Ba5P3Zr2 in P4/mmm, #123
functional: r²SCAN
atomic volume: 38 Å3/atom

Ge2La2N5V in P21, #4
functional: r²SCAN
atomic volume: 16 Å3/atom

As2PtY2 in P63/mmc, #194
functional: r²SCAN
atomic volume: 22 Å3/atom

MnO6SnV in P2/c, #13
functional: r²SCAN+U+rVV10
atomic volume: 10 Å3/atom

PdOsS3 in P-1
functional: r²SCAN+rVV10
atomic volume: 16 Å3/atom

B2Mo2O9 in Pm, #6
functional: r²SCAN
atomic volume: 13 Å3/atom

Cu2GeO6Zr in C2/m, #12
functional: r²SCAN+U
atomic volume: 12 Å3/atom

NbO2 in P-421m, no spin
functional: r²SCAN
atomic volume: 12 Å3/atom
experiment: NbO2 (I41/a): volume = 11.72 Å³/atom (diffraction)